Within HSE06, HfAu (P4/nmm) is found to have a cell volume per atom of 19.4 Å3/atom.
CsInTe₂ (C2/c) (on the r2SCAN+rVV10 structure) was studied in G0W0@r2SCAN, where its calculated VBM–CBM gap equals 2.81 eV. In the lab, CsInTe2 (I4/mcm) shows a band gap of 2.16 eV.
Within r²SCAN, TmFeO₃ (Pnma) is found to have an a of 5.558 Å, a lattice parameter b of 7.544 Å and a length of lattice vector c of 5.190 Å. Measurements on TmFeO3 (Pnma) find a = 5.576, b = 7.584, c = 5.251 Å (diffraction, on the paper's own axes).
Within r2SCAN0, Bi12GeO20 (I23) is found to have a stiffness matrix element C33 of 137 GPa, a stiffness matrix element C44 of 23.7 GPa and a stiffness matrix element C66 of 23.7 GPa. Experiment gives it a C44 of 25.5 GPa (cubic, single crystal).
Within rev-vdW-DF2, V₂GeC MAX phase (remark: the same as without the splitting, since it is a metal in rev-vdW-DF2) is found to have an ω_max(Γ) with LO-TO splitting of 680 cm⁻¹.
Within vdW-DF3-opt2, Pd₂HfGa (Fm-3m) is found to have an E_form of -0.73 eV per atom.
Within LAK, antifluorite Mg2Ge (Fm-3m) is found to have a longitudinal wave velocity vl of 6.29 km/s, a shear sound velocity of 4.05 km/s and a Debye temperature TD of 475 K. Experimentally, Mg2Ge (Fm-3m) has a Debye temperature of 492 K (single crystal, from elastic constants).
Within LAK, BeSO4 (I-4) is found to have a cell volume per atom of 11.5 Å3/atom. As measured, it has a volume of 11.59 Å³/atom (diffraction).